DFT results

[r²SCAN] ZnGeAs2 (C2): volume = 22.5 Å³/atom; vs experiment: ZnGeAs2 (I-42d): volume = 22.40 Å³/atom (diffraction)
[vdW-DF3-opt2] AgIn2BiI6 (R3): volume = 40.6 Å³/atom